Calculated properties

r2SCANh gives NaMg15C24 (Cm) (remark: doubtful: the cells may be in different spin or electronic states, so their differences needn't come from the stated change) a calculated widest gap near the Fermi level of 2.038 eV.

In the lab, Bi2Te1.5S1.5 (alloy, R-3m) shows a band gap of 0.2 eV (ARPES at 10-80 K). hybrid DFT (HSE06) gives Bi4S3Te3 (Cm) a calculated widest gap near the Fermi level of 0.748 eV and a calculated gap between filled and empty levels of 0.748 eV.

r2SCANh predicts that Cs4Fe4TeI15 (P1) (remark: not the ground state) has a calculated widest gap near the Fermi level of 1.066 eV, a calculated gap between filled and empty levels of 1.066 eV and a largest spin moment on one atom of 3.785 μB.

DD-r2SCANH gives a neutral tellurium self-interstitial in tetragonal ordered CdS0.2Te0.8 (I-4m2) (30-atom host supercell) a calculated widest gap near the Fermi level of 1.486 eV and a calculated gap between filled and empty levels of 1.486 eV.

LC-ωPBE gives a neutral manganese vacancy defect (site 2 of 2) in orthorhombic Cs2Mn3Te4 (Ibam) (36-atom host supercell) (remark: not the ground state; doubtful: the k-mesh, or the interpolation on it, may be too coarse) a calculated widest gap near the Fermi level of 3.812 eV and a calculated gap between filled and empty levels of 3.812 eV.

As measured, undoped Al2O3 (sapphire, R-3c) has a band gap of 9.0 eV (300 K). hybrid DFT (HSE06) predicts that mercury substituting for aluminum (site 6 of 6) in monoclinic Al2O3 (Pm) (on 1 of 12 sublattice sites) has a calculated widest gap near the Fermi level of 3.171 eV, a calculated gap between filled and empty levels of 0.916 eV, a net spin moment of the cell of 1 μB and a largest spin moment on one atom of 0.231 μB.

DFT (r2SCAN) gives iodine substituting for selenium (site 3 of 3) in trigonal ordered CsLaS0.5Se1.5 (P3m1) (on 1 of 12 sublattice sites) a calculated widest gap near the Fermi level of 2.527 eV and a calculated gap between filled and empty levels of 0.000 eV.

In experiments on undoped MgSiO3 (enstatite, Pbca), the band gap is 8.8 eV (300 K, normal-incidence specular reflectance). hybrid DFT (HSE06) gives iron substituting for silicon in akimotoite (MgSiO3) (R-3) (25% Fe doping) (remark: doubtful: the result may owe much to the strain of another method's geometry) a calculated widest gap near the Fermi level of 3.128 eV and a calculated gap between filled and empty levels of 3.128 eV.

DFT-LDA predicts that trigonal ordered Mg0.5Hg0.5Te (P3m1) has a calculated widest gap near the Fermi level of 0.424 eV and a calculated gap between filled and empty levels of 0.424 eV.

DFT-LDA gives Nb substituting for Si in In2Si2O7 (C2/m) (25% Nb) (remark: doubtful: the moment doesn't fit the electron count, so bands are partly filled on this k-mesh) a calculated widest gap near the Fermi level of 2.410 eV and a calculated gap between filled and empty levels of 0.000 eV.

hybrid DFT (HSE06) gives Bi substituting for Te (site 3 of 3) in Cd5HgTe6 (P1) (1 in 18) a calculated widest gap near the Fermi level of 0.839 eV and a calculated gap between filled and empty levels of 0.000 eV.

hybrid DFT (HSE06) gives a neutral phosphorus vacancy defect (site 5 of 7) in rhombohedral In6AlP7 (R3m) (42-atom host supercell) (remark: doubtful: the run may have ended in a false, metastable or unconverged electronic or spin state) a calculated widest gap near the Fermi level of 0.465 eV, a calculated gap between filled and empty levels of 0.000 eV, a net spin moment of the cell of 0.500 μB and a largest spin moment on one atom of 0.084 μB.

In experiments on Sn3O4 (phase not stated), the band gap is 2.9 eV (approximate value). DD-RSH-CAM gives Sn3O4 (Pbam) a calculated widest gap near the Fermi level of 2.449 eV and a calculated gap between filled and empty levels of 2.449 eV.

As measured, undoped PbSeO4 (P21/c) has a band gap of 4.3 eV (powder, diffuse reflectance). HSEsol predicts that a neutral lead vacancy defect in monazite-type PbSeO4 (24-atom host supercell) has a calculated widest gap near the Fermi level of 2.620 eV and a calculated gap between filled and empty levels of 1.496 eV.

DFT (PBEsol) gives lutetium substituting for tin in tetragonal Cu2ZnSnS4 (I-4) (on 1 of 4 sublattice sites) a calculated widest gap near the Fermi level of 0.284 eV and a calculated gap between filled and empty levels of 0.000 eV.

In the lab, undoped CaTiO3 (Pnma) shows a band gap of 3.6 eV (approximate). hybrid DFT (HSE06) predicts that zirconium substituting for titanium in orthorhombic perovskite CaTiO3 (on 1 of 8 sublattice sites) has a calculated widest gap near the Fermi level of 4.016 eV and a calculated gap between filled and empty levels of 4.016 eV.